In2Ga2AlP5 (R3m, no. 160), at 1 GPa / PBE+D3(BJ) / electron effective mass: 0.11 m_e
Mg2CdZnS4 (Pm, no. 6) / DFT (LDA) (remark: doubtful: it includes the strain energy of another functional's geometry) / ΔHf: -1.14 eV/atom
MnFeIrNi5 (Pmm2, no. 25) / PET-OMat-S (machine-learned potential) / lowest zone-center optical phonon frequency (negative if imaginary): 123.8 cm^-1
BaCl2 (Pnma), -0.75% biaxial strain in the (100) plane / DFT-PBEsol / elastic strain energy: 0.662 meV/atom / average of the two in-plane principal stresses (tension taken as positive): -0.449 GPa
ZnTe (P63mc, no. 186) / MACE-MPA-0 (machine-learned potential) / mean atomic volume: 29.9 Å³/atom [experimental value: ZnTe (F-43m): volume = 28.08 Å³/atom (diffraction)]
Rb4TiPtBr12 (P-3m1, no. 164), (0001) biaxial strain, ε = -1.6% / CHGNet 0.3.0+D3(BJ) (machine-learned potential) / elastic strain energy: 1.517 meV/atom / average of the two in-plane principal stresses (tension taken as positive): -0.550 GPa
YInAl2O6 (P-3m1, no. 164) / DFT-PBEsol / lowest zone-center optical phonon frequency (negative if imaginary): 99.65 cm^-1 / mean high-frequency relative permittivity: 3.942 / mean long-wavelength refractive index: 1.985 / signed birefringence (nε − nω): -0.052
AgMnSi (F-43m, no. 216) / DFT-r2SCAN / net spin moment: 1.38 μB/atom
Hf2S2SeTe, two-dimensional structure, in-plane strain: +2.4%, biaxial / DFT-r2SCAN (remark: doubtful) / ionisation energy: 5.21 eV
Pb2CuTeO6 (I4/m), +2% biaxial strain in the (001) plane / DFT-HSE06 / computed band gap Eg: 2.59 eV
InGa3Al2P6 (Cm, no. 8) / revTPSS / computed Eg^dir: 1.451 eV
BaHfTi2O7 (Imma, no. 74) / DFT-PBEsol (remark: doubtful: the result may have an error that comes from the set-up or the analysis) / hole conductivity effective mass (directional harmonic mean): 0.672 m_e
NaAsF6 (R-3, no. 148) / PBE+D3 / mean atomic volume: 13.9 Å³/atom
In2Ga2AsSb3 (R3m, no. 160) / PET-OMAD-S (machine-learned potential) / mean atomic volume: 30.0 Å³/atom
SnTaVS6, two-dimensional structure / MACE-MPA-0 (machine-learned potential) / ΔHf: -0.71 eV/atom
Sr2NiWS6 (Fm-3m) / PET-OMat-S (machine-learned potential) / mean atomic volume: 20.9 Å³/atom
2H-BaMnO3 (P63/mmc, no. 194), (10-10) biaxial strain, ε = -1% / SevenNet-0 (machine-learned potential) (remark: not the ground state) / elastic strain energy: 1.514 meV/atom / average of the two in-plane principal stresses (tension taken as positive): -1.698 GPa
W2S3Te (P3m1, no. 156) / DFT-HSE06 / computed band gap Eg: 0.83 eV
Si2C3 (I-4m2, no. 119), -2.4% axial strain in the [001] direction / DFT (LDA) / electron effective mass: 0.33 m_e
Mg2GeSnN4 (Pc, no. 7), (001) plane strained biaxially by +2%, remaining dimensions unchanged / PBE+D3(BJ) / electron effective mass: 0.18 m_e
CsLuTi2O6 (Amm2), at 6 GPa / DFT-r2SCAN / hole conductivity effective mass (directional harmonic mean): 1.377 m_e
cubic SrHfO3 (Pm-3m), at 4.5 GPa / MACE-MPA-0 (machine-learned potential) / polycrystalline longitudinal elastic wave velocity vl: 6.529 km/s / transverse acoustic velocity vT in polycrystalline form: 3.715 km/s / θD^el: 512.2 K [experimental value: SrHfO3 (orthorhombic perovskite, Pnma) at ambient pressure: longitudinal speed of sound = 6118 m/s, or 6.118 km/s (ceramic, 298 K, 91% dense, ultrasonic pulse-echo), transverse speed of sound = 3531 m/s (ceramic, 298 K, 91% dense, ultrasonic pulse-echo), Debye temperature = 490 K (ceramic, from elastic constants, 91% dense, ultrasonic pulse-echo)]
wurtzite ZnO (P63mc), +2.4% uniaxial strain along [0001] / Tersoff (force field) / lowest zone-center optical phonon frequency (negative if imaginary): 20.18 cm^-1
PbFCl-type CaFCl, (100) biaxial strain, ε = +2.4% / revPBE (remark: doubtful) / hole conductivity effective mass (directional harmonic mean): 5.987 m_e